Computed values

## Cs2PbZn2Se3S [Cm]
PBEsol results
remark: without LO-TO splitting
highest optical phonon frequency at Γ: 243 cm-1

## Sn₂AsTe [#166]
PBEsol results
remark: without LO-TO splitting
highest optical phonon frequency at Γ: 136 cm-1

## half-Heusler TiIrAs [F-43m], at 2 GPa
vdW-DF-cx results
remark: without LO-TO splitting
highest optical phonon frequency at Γ: 260 cm-1

## ordered Cd₀.₆Zn₀.₄Te [#44]
Stillinger-Weber (force field) results
remark: without LO-TO splitting
highest optical phonon frequency at Γ: 267 cm-1

## SnCdPbS₃ [#156], ε_biax = +1.5% in the (0001) plane, all other strains zero
HSE06 results
remark: without LO-TO splitting
highest optical phonon frequency at Γ: 241 cm-1

## Rh₃Ca₂As [#166], biaxially strained by -1% in the (0001) plane
PBEsol results
remark: without LO-TO splitting
highest optical phonon frequency at Γ: 285 cm-1

## NiZr₂Hf [#123]
PBEsol results
remark: without LO-TO splitting
highest optical phonon frequency at Γ: 185 cm-1

## Co₂LuGe₂ [#139]
r2SCAN results
remark: without LO-TO splitting
highest optical phonon frequency at Γ: 316 cm-1

## inverse Heusler Mn2NiGa [F-43m]
PBEsol results
remark: doubtful; without LO-TO splitting
highest optical phonon frequency at Γ: 268 cm-1

## CsAgZnTe2 [I-4m2]
PET-OMat-S+D3(BJ) (machine-learned potential) results
remark: without LO-TO splitting
highest optical phonon frequency at Γ: 158 cm-1

## ordered Ba₀.₂₅Sr₀.₇₅O [#221], ε_biax = +2% in the (001) plane, all other strains zero
HSE06 results
remark: without LO-TO splitting
highest optical phonon frequency at Γ: 303 cm-1

## SnSb₂Te₄ [#166], biaxially strained by +1.2% in the (0001) plane
BEEF-vdW results
remark: without LO-TO splitting
highest optical phonon frequency at Γ: 152 cm-1
measured: unstrained SnSb2Te4 (rhombohedral septuple-layer, R-3m): highest zone-centre phonon = 162.4 cm⁻¹ (single crystal, 300 K, Raman)

## Zn₂TaMg [#225]
PBEsol results
remark: without LO-TO splitting
highest optical phonon frequency at Γ: 268 cm-1

## Pb₂K₂Se₃ [#12]
PET-OMat-S (machine-learned potential) results
remark: without LO-TO splitting
highest optical phonon frequency at Γ: 150 cm-1

## Bi₄Sr₃BaCs₄ [#121], biaxially strained by -1.6% in the (001) plane
PBEsol results
remark: without LO-TO splitting
highest optical phonon frequency at Γ: 135 cm-1

## CaSrBaTeO₆ [#8]
r2SCAN results
remark: without LO-TO splitting
highest optical phonon frequency at Γ: 741 cm-1

## SrAg4Sb2 [R-3m], +1% uniaxial strain along [11-20]
PBEsol results
remark: without LO-TO splitting
highest optical phonon frequency at Γ: 152 cm-1

## SnHf₂SSe₅ [#156]
r2SCAN+D3(BJ) results
remark: without LO-TO splitting
highest optical phonon frequency at Γ: 301 cm-1

## Mo₂W₄NbTa [#115]
PET-MAD-S 1.6 (machine-learned potential) results
remark: without LO-TO splitting
highest optical phonon frequency at Γ: 221 cm-1

## K2YO6I [Fm-3m], +2% biaxial strain in the (001) plane
r2SCAN results
remark: without LO-TO splitting
highest optical phonon frequency at Γ: 770 cm-1

## K2Te5 [C2/m]
PBEsol results
remark: without LO-TO splitting
highest optical phonon frequency at Γ: 144 cm-1

## 2H-NiBaO₃, ε_biax = +1.5% in the (10-10) plane, all other strains zero
PBEsol results
remark: without LO-TO splitting
highest optical phonon frequency at Γ: 623 cm-1

## ZnCN₂ [#166]
PBEsol results
remark: without LO-TO splitting
highest optical phonon frequency at Γ: 2084 cm-1

## ordered CdS₀.₂₅Se₀.₇₅ [#160], biaxially strained by -1% in the (0001) plane
Stillinger-Weber (force field) results
remark: without LO-TO splitting
highest optical phonon frequency at Γ: 363 cm-1

## CaMg₃ [#221]
PBEsol results
remark: without LO-TO splitting
highest optical phonon frequency at Γ: 224 cm-1

## GaAl2SbAs2 [Imm2]
PBEsol results
remark: without LO-TO splitting
highest optical phonon frequency at Γ: 347 cm-1

## Hf₃Ca₃Sb₂P₄ [#2]
PET-MAD-S 1.6 (machine-learned potential) results
remark: without LO-TO splitting
highest optical phonon frequency at Γ: 327 cm-1

## MoO₃-II [#11]
r2SCAN+rVV10 results
remark: without LO-TO splitting
highest optical phonon frequency at Γ: 1048 cm-1
measured: MoO3 (orthorhombic alpha, Pnma): highest zone-centre phonon = 994 cm⁻¹ (powder, micro-Raman)

## In3Al2P2Sb3 [R3m], +3% uniaxial strain along [1-100], other dimensions held
PBEsol results
remark: without LO-TO splitting
highest optical phonon frequency at Γ: 397 cm-1

## Nb9Fe2Ru [C2/m], +2% biaxial strain in the (001) plane, other dimensions held
r2SCAN results
remark: without LO-TO splitting
highest optical phonon frequency at Γ: 251 cm-1

## InPdTa [#63]
MACE-MPA-0 (machine-learned potential) results
remark: without LO-TO splitting
highest optical phonon frequency at Γ: 164 cm-1

## AlSb [F-43m], -1.2% biaxial strain in the (001) plane
PET-MAD-S 1.6 (machine-learned potential) results
remark: without LO-TO splitting
highest optical phonon frequency at Γ: 309 cm-1
measured: unstrained AlSb (F-43m): highest zone-centre phonon = 319 cm⁻¹ (infrared reststrahlen reflectivity)